Task: estimate the SevenNet-0 (machine-learned potential) result for Ti2PtNiSi4 [Pm, monoclinic].
Answer: ΔE_f -0.57 eV/atom

Q: What does PBEsol give for Ti3Co3SiGe2 [P-6] (remark: doubtful: it includes the strain energy of another functional's geometry)?
A: The ΔE_f is -0.72 eV/atom.

Task: estimate the SevenNet-0 (machine-learned potential) result for TiSSe [P3m1] (remark: doubtful: it includes the strain energy of another functional's geometry).
Answer: ΔE_f -1.20 eV/atom

Task: estimate the r2SCAN+SOC result for α′-Ag3In [Pm-3m, cubic] (remark: doubtful: it includes the strain energy of another functional's geometry).
Answer: ΔE_f -0.03 eV/atom

Q: What does MACE-MPA-0 (machine-learned potential) give for ordered Sn0.5Ge0.5O2 [P2, monoclinic]?
A: The ΔE_f is -1.65 eV/atom.

Task: estimate the PET-OMAD-S (machine-learned potential) result for Ba3Pd6P3Sb2As [Cm, monoclinic].
Answer: ΔE_f -0.75 eV/atom

Q: What does r2SCAN give for MoO2 (molybdenum(IV) oxide) [Fd-3m, cubic]?
A: The ΔE_f is -1.69 eV/atom.
In the lab, MoO2 (P21/c) shows a formation enthalpy of -588.7 kJ/mol (298 K).

Q: What does LDA give for AsPI6 [R3, rhombohedral]?
A: The ΔE_f is -0.52 eV/atom.

Task: estimate the LDA result for HfZnGa [P-62m, hexagonal] (remark: doubtful: it includes the strain energy of another functional's geometry).
Answer: ΔE_f -0.33 eV/atom

Q: What does PBE give for MgIn6HfO12 [C2, monoclinic]?
A: The ΔE_f is -1.81 eV/atom.

Task: estimate the PET-MAD-S 1.6 (machine-learned potential) result for a two-dimensional (2D) nanosheet of matlockite-type PbFBr (thickness 1 layer) (remark: doubtful: it includes the strain energy of another functional's geometry).
Answer: ΔE_f -1.91 eV/atom

Q: What does r2SCAN give for hR3-calcium disilicide (remark: doubtful: it includes the strain energy of another functional's geometry)?
A: The ΔE_f is -0.42 eV/atom.
In experiments on CaSi2 (6-layer polytype, R-3m), the formation enthalpy is -113.4 kJ/mol (powder, 298 K, Knudsen effusion mass spectrometry and microbalance).